First-principles data

[r2SCAN with independent particles and HSE06's gap] Li2C2O4 (P-1), gap: HSE06, wavelength: 589, thickness: 500: IPA optical dielectric constant = 2.59
[DD-r2SCANH with spin-orbit coupling] Ta2O5 (I41/amd): theoretical band gap = 4.47 eV; vs lab value: Ta2O5 (phase not stated): band gap 4.2 eV (300 K)
[r2SCAN meta-GGA] PdCuSn intermetallic (P6_3/mmc, hexagonal): density = 9.81 g/cm3, energy above the convex hull of competing phases = 159 meV atom⁻¹, cohesion energy = 3.93 eV atom⁻¹, N(EF) = 0.23 per eV per atom
[r2SCAN+U fit to orders] Cd2Mn3O8 (cadmium manganese oxide) (C2/m, monoclinic), transition: Curie: Curie–Weiss temperature ΘCW from exchange parameters fitted to magnetic orderings = 94 K, width of the magnon spectrum from mapping the energies of magnetic orders onto a spin model = 28 meV, magnon stiffness by total-energy mapping analysis = 14 meV Å²
[DFT (PBE)] CsS3 (cesium sulfide) (P-1, triclinic): magnetization M = 0.00 μB/atom
[r2SCAN meta-GGA] LaPt2Si2 (lanthanum platinum silicide) (P4/nmm, tetragonal): E_form = -1.14 eV atom⁻¹
[HSE06 hybrid DFT] CuTeSeBr (P21/c): theoretical band gap = 1.82 eV
[r2SCAN+rVV10] Fe(IO3)3 (P6_3, hexagonal): V/N = 14.4 Å^3/atom
[r2SCAN meta-GGA] rutile TaO2 (P4_2/mnm, tetragonal): E_form = -2.81 eV atom⁻¹
[r2SCAN meta-GGA] Ni2In-type Rb2S: E_form = -1.16 eV atom⁻¹; vs lab value: Rb2S (Fm-3m): formation enthalpy -83.2 kcal/mol (298 K)
[r2SCAN meta-GGA] Rh2Pt7B (R3m): E_form = -0.10 eV atom⁻¹
[PBEsol+DMFT at 600 K, paramagnetic] Sr2FeO4 (strontium iron oxide) (I4/mmm, tetragonal), double counting: following, kelvin: 600: paramagnetic DFT+DMFT gap = 0.0 eV, largest long-lived local moment of the paramagnet along a single axis from dynamical mean-field theory = 3.8 Bohr magnetons, largest unscreened (instantaneous) local moment along one axis within DMFT = 3.93 Bohr magnetons
[r2SCAN meta-GGA] PaN2 (C2/m): density = 10.85 g/cm3, cohesion energy = 7.00 eV atom⁻¹
[r2SCAN+rVV10] Tl4Pb3Te2Se3 (R-3m, rhombohedral): magnetization M = 0.00 μB/atom
[r2SCAN meta-GGA] L10 CuAu (P4/mmm, tetragonal): K0 = 158 GPa; vs lab value: CuAu (alloy, Fm-3m): bulk modulus 163 GPa ((C11+2C12)/3 from measured elastic constants)
[r2SCAN meta-GGA] D019 Mn3Ga: shear modulus μ = 61.6 GPa, E = 149 GPa
[r2SCAN meta-GGA] YScPt intermetallic (Pnma, orthorhombic): V/N = 22.5 Å^3/atom
[r2SCAN+rVV10] Tl2HgO2 (thallium mercury oxide) (Pnnm, orthorhombic): theoretical band gap = 0.96 eV
[HSE06 hybrid DFT] Hg2InF5 (mercury indium fluoride) (C2/m, monoclinic): magnetization M = 0.00 μB/atom
[DFT (PBE)] ordered Na2.5Li0.5As (P-6m2, hexagonal): V/N = 23.9 Å^3/atom
[r2SCAN+rVV10] La3Ag3Bi4 intermetallic (I-43d, cubic): V/N = 27.7 Å^3/atom
[DFT (PBE)] Li15Gd2Cu3 intermetallic (P4/mmm, tetragonal): E_form = -0.04 eV atom⁻¹
[DFT (PBE)] TaB2 (tantalum boride) (P6_3/mmc, hexagonal): magnetization M = 0.00 μB/atom
[r2SCAN meta-GGA] NiBe7B2 (nickel beryllium boride) (I4/mmm, tetragonal): V/N = 8.1 Å^3/atom